PET-OMat-S (machine-learned potential) run on Cd2Ni3Si (R-3m) finished: volume = 13.9 Å³ per atom
PET-MAD-S 1.6 (machine-learned potential) run on PtAgCu2 (I4/mmm) finished: volume = 13.9 Å³ per atom
r2SCAN+D3(BJ) run on Mg2Zn3Se4Te (R3m), uniaxial strain ε = -1.2% along [1-100] finished: volume = 24.8 Å³ per atom
PET-MAD-S 1.6 (machine-learned potential) run on L11 PtPd finished: volume = 15.1 Å³ per atom
GGA-PBEsol run on ScGaAl2N4 (P3m1), uniaxial strain ε = -0.5% along [0001] finished: volume = 11.6 Å³ per atom
r²SCAN run on MgGa2SiP4 (I-42m) finished: volume = 20.6 Å³ per atom
MACE-MPA-0 (machine-learned potential) run on MoWV4 (F-43m) finished: volume = 14.3 Å³ per atom
HSEsol run on Sc6YInO12 (R-3) finished: volume = 12.2 Å³ per atom
r²SCAN run on brookite TiO2 (Pbca), uniaxial strain ε = -0.8% along [001] finished: volume = 10.7 Å³ per atom [measured: unstrained TiO2 (Pbca): volume = 10.72 Å³/atom (diffraction)]
HSE06 run on Rb2CsKAg4Te4 (C2/m) finished: volume = 35.5 Å³ per atom
HISS+SOC run on Mg2LaZn2 (I4/mmm), biaxial ε_∥ = -1%, (110) plane finished: volume = 23.1 Å³ per atom
GGA-PBEsol run on ZrTiNbPd (Cmm2) finished: volume = 17.3 Å³ per atom
LDA run on In2Al5As6Sb (R3m) finished: volume = 24.5 Å³ per atom
r²SCAN run on Ga4PAs2Sb (P-4m2) finished: volume = 23.5 Å³ per atom
GGA-PBEsol run on SnS (Pnma) finished: volume = 23.4 Å³ per atom [measured: volume = 24.19 Å³/atom (diffraction)]
HSE06 run on In4Sn (C2/m) finished: volume = 26.8 Å³ per atom
r2SCAN+SOC run on CaZrGeO5 (C2/c), biaxial ε_∥ = -1.6%, (001) plane finished: volume = 13.1 Å³ per atom
r2SCAN-L run on BaCd2PtSi (I4mm) finished: volume = 24.1 Å³ per atom
HSE12s run on half-Heusler TiPtGe, pressurized to 10 GPa finished: volume = 16.4 Å³ per atom
r2SCAN+rVV10 run on Sn2STe3 (P-3m1) finished: volume = 29.6 Å³ per atom
r²SCAN run on CoPt8 (I4/mmm), pressurized to 10 GPa finished: volume = 14.4 Å³ per atom
r2SCAN+D3(BJ)+SOC run on CuAl2AsS2 (I-4m2) finished: volume = 19.5 Å³ per atom
GGA-PBEsol run on Hg4CdSe4Te (Imm2) finished: volume = 29.8 Å³ per atom
PET-MAD-S 1.6+D3(BJ) (machine-learned potential) run on SrCd2F6 (P-31m) finished: volume = 16.5 Å³ per atom